At the DFT-r2SCAN level, monoclinic Sr$_2$Mg$_2$Ag$_4$Al$_3$In (space group #8) shows a density of 5.102 g/cm³, a mean distance to the nearest neighbour of 2.821 Å, a lattice constant a of 17.14 Å, a lattice constant b of 4.594 Å, a lattice constant c of 7.937 Å and a β of the conventional cell of 117.6 °.
At the DFT-HSE06 level, chalcopyrite MgSiP2 (space group I-42d) (at 1 GPa) shows a calculated smallest direct gap of 1.969 eV. When MgSiP2 (chalcopyrite, I-42d) at ambient pressure is measured, the band gap is 2.03 eV (298 K, pseudodirect, E perpendicular to c, photoconductivity).
At the DFT-r2SCAN level, rhombohedral In$_3$Ga$_5$P$_2$As$_6$ (space group #160) shows a formation energy of -0.4 eV/atom.
At the PET-OMAD-S (machine-learned potential) level, Au5AgAl (space group P4/mmm) shows a bulk modulus of 133 GPa.
According to DFT-PBEsol, ZrTi3Cu4 (space group P4mm) has a formation energy of -0.1 eV/atom.
At the RPA@r2SCAN level, trigonal RbPbIrH$_6$ (space group #156) shows a formation energy of -0.1 eV/atom.
According to DFT-PBEsol, monoclinic Mg$_2$CdZnTe$_4$ (space group #8) (uniaxial strain ε = -0.75% along [010]) has an energy relative to the unstrained cell of 0.229 meV/atom and a uniaxial stress, positive in tension of -0.305 GPa.
At the DFT-r2SCAN level, trigonal Ag$_2$HfAs$_2$ (space group #164) shows a calculated band gap of 0.0 eV.
According to DFT-PBEsol, triclinic K$_2$In$_2$Si$_3$GeO$_{12}$ (space group #1) has a volume of 13 Å³/atom.
At the DFT-PBEsol level, tetragonal CaPd$_2$Ge$_2$ (space group #139) shows a resistivity from phonons at 300 K (in the basal plane) of 27.30 μΩ cm, a resistivity from phonons at 300 K (along c) of 18.55 μΩ cm, an electron-phonon coupling constant λ of 0.567 and an electrons' mean free path at 300 K of 5.220 nm. As measured, it has an electron–phonon coupling constant of 0.51 (by McMillan's formula, inverted McMillan formula from Tc and the Debye temperature).
According to SevenNet-l3i5 (machine-learned potential), cubic Sc$_4$P$_3$Se (space group #221) has a shear modulus (Hill average) of 43.25 GPa, a Young's modulus (Hill average) of 113.9 GPa, an elastic constant C11 of 171.1 GPa, an elastic constant C12 of 69.87 GPa, an elastic constant C44 of 38.95 GPa and a Poisson's ratio (Hill average) of 0.317.
According to DFT-PBEsol, monoclinic GeSi$_2$ (space group #12) has a shear modulus (Hill average) of 58.55 GPa, a Young's modulus (Hill average) of 143.0 GPa, a Poisson's ratio (Hill average) of 0.221, a Vickers hardness (empirical estimate) of 8.840 GPa and a longitudinal speed of sound in a polycrystal of 6.916 km/s.
According to DFT-PBEsol, tetragonal Ti$_2$GaSb$_3$ (space group #115) has an elastic constant C33 of 206.9 GPa, an elastic constant C44 of 72.12 GPa, a Poisson's ratio (Hill average) of 0.201, a longitudinal speed of sound in a polycrystal of 5.221 km/s, a transverse speed of sound in a polycrystal of 3.194 km/s and an elastic Debye temperature of 388.6 K.
According to PBEsol on HSE06 bands with spin–orbit coupling, hexagonal gallium(II) sulfide has an electron mobility at 300 K (mean over directions) of 45.21 cm²/(V s), an electron mobility at 300 K (in the basal plane) of 53.31 cm²/(V s), an electron mobility at 300 K (along c) of 28.99 cm²/(V s), an electron mobility at 300 K (along the stress) of 28.99 cm²/(V s), an electron mobility at 300 K (across the stress, on average) of 53.31 cm²/(V s) and a hole mobility at 300 K (mean over directions) of 67.76 cm²/(V s). Measurements on it find an electron mobility of 25 cm²/(V s) (single crystal, 298 K, Hall mobility, n-type, under illumination, photo-Hall effect), an electron mobility of 12 cm²/(V s) (Hall mobility) and a hole mobility of 80 cm²/(V s).
At the DFT-r2SCAN level, tetragonal TaAgZn$_2$ (space group #99) shows a density of states within about 0.2 eV of the Fermi level of 0.296 states/eV per atom, a mean Fermi velocity of 7.428 10⁵ m/s, a Drude plasma energy (mean over directions) of 5.472 eV, a Drude plasma energy (in the basal plane) of 5.956 eV, a Drude plasma energy (along c) of 4.346 eV and a resistivity times mean free path, ρλ (mean over directions) of 13.42 10⁻¹⁶ Ω m².
According to DFT-PBEsol, Ag2CuSiTe4 (space group I-42m) (+3% uniaxial strain along [001]) has a volume of 28 Å³/atom.
At the DFT-HSE06 level, L12 HfPt$_3$ (space group #221) shows a formation energy of -1.3 eV/atom. Experimentally, HfPt3 (P63/mmc) has a formation enthalpy of -513 kJ/mol (298 K).
According to DFT-HSE06, trigonal Cd$_3$ZnS$_3$Te (space group #156) (-1.5% biaxial strain parallel to (0001)) has a calculated band gap of 0.5 eV.
According to vdW-DF-C09, triclinic MnNbVO$_6$ (space group #1) has a largest spin moment on one atom of 4.291 μB.
According to MACE-MPA-0 (machine-learned potential), monoclinic CaGe$_4$O$_9$ (space group #5) has a shear modulus (Hill average) of 48.99 GPa, a Young's modulus (Hill average) of 128.2 GPa, a Poisson's ratio (Hill average) of 0.309, a longitudinal speed of sound in a polycrystal of 6.292 km/s, a transverse speed of sound in a polycrystal of 3.310 km/s and an elastic Debye temperature of 473.7 K.
At the HSE06+D3 level, trigonal Bi$_4$Sb$_2$Se$_3$ (space group #164) shows a lowest optical phonon at the zone centre (negative if imaginary) of -44.39 cm⁻¹.
At the DFT-HSE06 level, tetragonal Au$_2$CdSiTe$_4$ (space group #82) (using the Au$_2$ZnSiTe$_4$ cell parameters) shows a calculated band gap of 0.7 eV.
At the HSE06+D3 level, γ-indium monoselenide (space group #160) shows a lowest optical phonon at the zone centre (negative if imaginary) of 39.68 cm⁻¹.
According to TM, cubic MnIrTe (space group #216) has a volume of 19 Å³/atom.
According to DFT-PBEsol, tetragonal BaPdSnSi$_2$ (space group #107) has a density of states within about 0.2 eV of the Fermi level of 0.354 states/eV per atom, a shear modulus (Hill average) of 41.15 GPa, a Young's modulus (Hill average) of 105.5 GPa, an elastic constant C11 of 132.4 GPa, an elastic constant C12 of 56.09 GPa and an elastic constant C13 of 55.74 GPa.
According to rVV10, trigonal ordered MoS$_{0.5}$Te$_{1.5}$ (space group #164) ((0001) biaxial strain, ε$_∥$ = -3%, ε$_⊥$ = 0) has an energy relative to the unstrained cell of 24.38 meV/atom and a mean in-plane stress, positive in tension of -5.712 GPa.
At the DFT-HSE06 level, cubic NbCoNiAl (space group #216) (at p = 3 GPa) (remark: doubtful; without LO-TO splitting) shows a highest zone-center phonon of 312 cm-1.
At the TASK level, trigonal NaCu$_3$O$_2$ (space group #164) shows a hole mass (harmonic mean over directions) of 0.947 m_e.
At the r2SCAN+D3(BJ) level, tetragonal Pd$_5$SnSe$_2$ (space group #139) (remark: without LO-TO splitting) shows a highest zone-center phonon of 225 cm-1.
According to DFT-PBEsol, InAl5PAs5 (space group Pmm2) (at 8 GPa) has a lowest optical phonon at the zone centre (negative if imaginary) of 41.97 cm⁻¹, a mean lattice thermal conductivity at 300 K of 14.32 W/(m K) and a mean lattice thermal conductivity at 300 K with a single isotope of each element of 14.33 W/(m K).
According to HSE06+D3, trigonal Pb$_2$ZnI$_6$ (space group #162) (using the Pb$_2$CdI$_6$ cell parameters) has a lowest optical phonon at the zone centre (negative if imaginary) of 13.05 cm⁻¹.
According to DFT-PBEsol, triclinic BaSrN2Cl (space group P-1) has a density of states within about 0.4 eV of the Fermi level of 0.391 states/eV per atom, a shear modulus (Hill average) of 21.66 GPa, a Young's modulus (Hill average) of 56.12 GPa, a highest zone-centre vibration of the computed cell of 1302 cm⁻¹, an energy of mixing from Sr2N2Cl and Ba2N2Cl in the C2/c structure of 10.25 meV/atom and a Poisson's ratio (Hill average) of 0.295.